DFT results

| Compound | Space group | Case | Theory | Remark | Result | measured |
|---|---|---|---|---|---|---|
| BaS | F-43m | - | RPBE | doubtful: it includes the strain energy of another functional's geometry | total energy with respect to the NaCl-type structure 165.2 meV/atom | - |
| tetragonal Mn2FeCo | P4/mmm | +2% uniaxial strain along [001] | LDA (VWN) | - | magnetic moment 1.7 Bohr magnetons per atom | - |
| WC-type molybdenum mononitride | - | -3% biaxial strain in the (0001) plane | PBEsol | without LO-TO splitting | highest-frequency Γ mode without LO–TO splitting 550 cm-1 | - |
| YGa2N3 | Immm | - | PBEsol | - | θ_D from the mean sound velocity 514.5 K | - |
| orthorhombic ordered Cd0.5Zn0.5As2 | F222 | - | PBE | - | B_0 41 GPa | - |
| monoclinic Ti3VSi3Ge | Pm | - | PBE | - | a-axis length 4.996 angstrom; b-axis length 3.614 angstrom; lattice constant c 7.016 angstrom; density ρ 4.916 g/cm3; avg. NN distance r_NN 2.484 angstrom; cell angle beta (conventional cell) 110.5 deg | - |
| wurtzite aluminum phosphide | - | - | PBE | - | volume 21 A^3/atom | - |
| tetragonal FePtPd6 | P4/mmm | - | EAM (force field) | - | softest optical mode frequency at q = 0 (negative if unstable) 96.33 cm-1 | - |
| monoclinic ordered Cd0.5Zn0.5ClBr | Cm | +1% biaxial strain in the (100) plane | PBE+D3(BJ) | - | volume 26 A^3/atom | - |
| ordered W0.5Mo0.5S1.5Se0.5 | - | nanosheet | HSE06 | - | calculated band gap E_g 2.3 eV | - |
| trigonal Cd3SnS2Se2 | P3m1 | - | PBE | - | E_f -0.5 eV per atom | - |
| Ni4N | Pm-3m | - | PBEsol | - | E_f 0.0 eV per atom | - |
| monoclinic ordered YTa0.5Nb0.5O4 | C2 | -1.5% biaxial strain in the (100) plane | PBEsol | doubtful | m_h* (harmonic average over directions) 1.944 m_e | - |
| cubic ordered Si0.875Ge0.125 | P-43m | - | GFN1-xTB (tight binding) | - | calculated minimum direct energy gap 0.233 eV | - |
| tetragonal YGaN2 | P-4m2 | -1.5% uniaxial strain along [001] | PBE | - | m_h* (harmonic average over directions) 1.459 m_e; elastic strain energy 0.745 meV/atom; σ (uniaxial, tension positive) -1.043 GPa | - |
| orthorhombic perovskite BTO | - | +1.2% biaxial strain in the (001) plane | rigid-ion Morse (force field) | doubtful | volume 13 A^3/atom | unstrained BaTiO3 (Amm2): volume = 12.87 Å³/atom (diffraction) |
| monoclinic ordered Cd0.25Mg0.5Zn0.25S0.75Se0.25 | Cm | +2.4% biaxial strain in the (001) plane | GLLB-SC | - | electron effective mass 0.23 m_e | - |
| Bi2O2Te | I4/mmm | - | rSCAN | - | calculated minimum direct energy gap 1.505 eV | - |
| monoclinic CoNiAl2 | P2/m | -0.75% biaxial strain in the (010) plane | MACE-MPA-0 (machine-learned potential) | - | elastic strain energy 1.197 meV/atom; mean in-plane normal stress in the tension-positive convention -2.092 GPa | - |
| trigonal ScBP2 | P-3m1 | - | rVV10 | - | volume 15 A^3/atom | - |
| trigonal ordered CuIn0.5Ga0.5O2 | P-3m1 | +2.4% biaxial strain in the (0001) plane | RPBE | - | calculated band gap E_g 0.5 eV | - |
| trigonal ordered Cd0.5Zn0.5S | P3m1 | - | PBEsol | - | B_0 67 GPa | - |
| trigonal zinc silicon nitride | P3m1 | - | PBE | doubtful | mean electronic dielectric constant ε_∞ 6.132 | - |
| cubic GdPt4In | F-43m | - | PBEsol+U | - | magnetic moment 1.2 Bohr magnetons per atom | - |